Simulation summary

At the r²SCAN+rVV10 level, BaPdF4 [Cmc21] shows a volume of 15.9 A^3/atom.
At the HSE06 level, Ca2CuZn2As3 [P63/mmc] shows a volume of 20.8 A^3/atom.
According to r²SCAN, Ni3ZnO4 [I4/mmm, no. 139] has a volume of 9.3 A^3/atom.
According to r²SCAN, UCa3O6 [R-3, no. 148] has a volume of 15.2 A^3/atom. When UCa3O6 (P21) is measured, the volume is 14.16 Å³/atom (diffraction).
At the r²SCAN level, Hf3Co3Ga3H2 [P-62m] shows a volume of 12.7 A^3/atom.
According to r²SCAN+rVV10, KMgAs [P4/nmm] has a volume of 26.3 A^3/atom.
At the r²SCAN level, Ag5Mg [P-62m, no. 189] shows a volume of 17.4 A^3/atom.
According to r²SCAN, Rh3Mo [Pm-3m, no. 221] has a volume of 14.0 A^3/atom. When Rh3Mo (P63/mmc) is measured, the volume is 14.02 Å³/atom (diffraction).
At the r²SCAN level, Cr2MnO4 [Fd-3m, no. 227] shows a volume of 10.6 A^3/atom. When it is measured, the volume is 10.72 Å³/atom (diffraction).
At the r²SCAN+rVV10 level, P3N3Br8 [Cm, no. 8] shows a volume of 28.1 A^3/atom.
At the r²SCAN level, Ni3ScB2 [P6/mmm, no. 191] shows a volume of 10.3 A^3/atom.
According to PBE, Zn2RbSb2 [I4/mmm, no. 139] has a volume of 29.8 A^3/atom.
At the r²SCAN level, Mn3SrBaAs4 [Imm2, no. 44] shows a volume of 23.5 A^3/atom.
According to r²SCAN+rVV10, V2Te2O7F2 [P-1] has a volume of 12.7 A^3/atom. When it is measured, the volume is 13.18 Å³/atom (293 K, diffraction).
At the r²SCAN+rVV10 level, Ta2BCl2 [P-3m1] shows a volume of 17.1 A^3/atom.
At the r²SCAN level, Sn4AuRb5 [Cc, no. 9] shows a volume of 47.0 A^3/atom.
According to r²SCAN, Co9Ni [R-3m] has a volume of 10.8 A^3/atom.
According to r²SCAN, Hf2GeO6 [C2/c, no. 15] has a volume of 10.6 A^3/atom.
At the HSE06 level, RbV2HSe2 [P4/mmm] shows a volume of 20.6 A^3/atom.
At the r²SCAN level, Bi2AuTm3La3 [P-62m, no. 189] shows a volume of 30.6 A^3/atom.
According to r²SCAN+U+rVV10, MnLiSi2O6 [Cmce, no. 64] has a volume of 10.7 A^3/atom.
According to r²SCAN, Hf2C [Fd-3m] has a volume of 16.4 A^3/atom.
At the r²SCANh level, LuCd2TaO6 [R3] shows a volume of 13.1 A^3/atom.
According to PBE, PdO2 [P42/mnm] has a volume of 11.1 A^3/atom.
At the r²SCAN+rVV10 level, RbCu2I3 [Cmcm] shows a volume of 33.1 A^3/atom.
At the r²SCAN level, OsAg2Br6 [R-3, no. 148] shows a volume of 28.2 A^3/atom.
According to r²SCAN+U, VCr2O7 [P1, no. 1] has a volume of 13.0 A^3/atom.
At the r²SCAN level, orthorhombic CoSe2 [Pnnm] shows a volume of 17.4 A^3/atom. Experiment gives CoSe2 (Pa-3) a volume of 16.76 Å³/atom (diffraction).
According to r²SCAN, Pt2GdGe2 [P21/c, no. 14] has a volume of 18.6 A^3/atom.
According to r²SCAN+rVV10, BaAs2 [Pc] has a volume of 29.4 A^3/atom. Experiment gives it a volume of 28.99 Å³/atom (diffraction).
According to r²SCAN, AuLiF4 [P21/c, no. 14] has a volume of 12.2 A^3/atom. As measured, AuLiF4 (C2/c) has a volume of 12.22 Å³/atom (diffraction).
At the r²SCAN+rVV10 level, SiTe2 [C222, no. 21] shows a volume of 34.4 A^3/atom.